alpha-cadmium(II) sulfate (Pmn21) by DFT (PBE) => lattice parameter a 6.571 Å, b-axis length 4.870 Å, lattice parameter c 4.898 Å [measured: a = 6.558, b = 4.698, c = 4.719 Å (diffraction, on the paper's own axes)]
Se5S (C2) by PBE+D3 => calculated widest gap in the density of states around EF 0.650 eV, calculated gap between the highest occupied and lowest unoccupied levels 0.650 eV
SnSiO4 (C2221) by DFT (PBEsol) => compression modulus 9 GPa
cubic diamond (carbon), substitutional oxygen impurity, site fraction 1/54 by DFT (PBE) => substitution energy E_sub 5.43 eV
LiGeTaO5 (Pnma) by SevenNet-l3i5 (machine-learned potential) => formation enthalpy -2.32 eV/atom
KSbSe2 (P2/c) by rev-vdW-DF2 => calculated direct gap Eg,dir 1.176 eV
Te (tellurium), film with its surfaces parallel to the (0001) planes, ca. 14 Å thick, outermost tellurium exchanged for sulfur by DFT (PBEsol) => work function φ 5.35 eV
V2Mo8Ge3Si3 (C2) by r²SCAN+rVV10 => DOS near EF (about ±0.4 eV) 0.592 states/eV per atom
Pb6SeTe5 (P-3m1), (10-10) slab, 7.8 Å thin film by HSE06@PBE => electron affinity 4.00 eV
Co2HfSi2 (I4/mmm), (100) slab, 7.4 Å thin film by DFT (PBE) (remark: doubtful: it includes the strain energy of another functional's geometry) => surface energy 2.61 J/m2
TiSSe (P3m1), 2D sheet, 2-layer slab by DFT-LDA (remark: doubtful) => work function φ 5.78 eV
gamma-Si3N4 (Fd-3m) by DFT (PBEsol) => density 4.010 g/cm3, average nearest-neighbour interatomic distance 1.807 Å, lattice parameter a 7.746 Å, average distance d_avg from Si to the 4 nearest atoms 1.846 Å [measured: density = 4 g/cm³ (γ), a = 7.734 Å (γ (cubic spinel), synchrotron radiation)]
V2MnGaO6 (R3) by PET-OMat-S (machine-learned potential) (remark: doubtful: the cell and its end members may not have kept one structure) => mixing energy relative to VMnO3 and VGaO3 in the R32 structure -9.411 meV atom⁻¹
WSTe (P-3m1), substitutional arsenic impurity at the tellurium site, (0001) biaxial strain ε∥ = -2.25% (ordered-cell indexing), 1 of 8 sublattice sites by optB88-vdW => substitution energy E_sub -0.29 eV
Ga3Al2Sb5 (Imm2) by DFT (PBEsol) => formation enthalpy -0.11 eV/atom
InGa3P4 (Cm), (010) slab, 3.9 Å thin film by PBE+D3(BJ) (remark: doubtful: it includes the strain energy of another functional's geometry) => surface energy 0.76 J/m2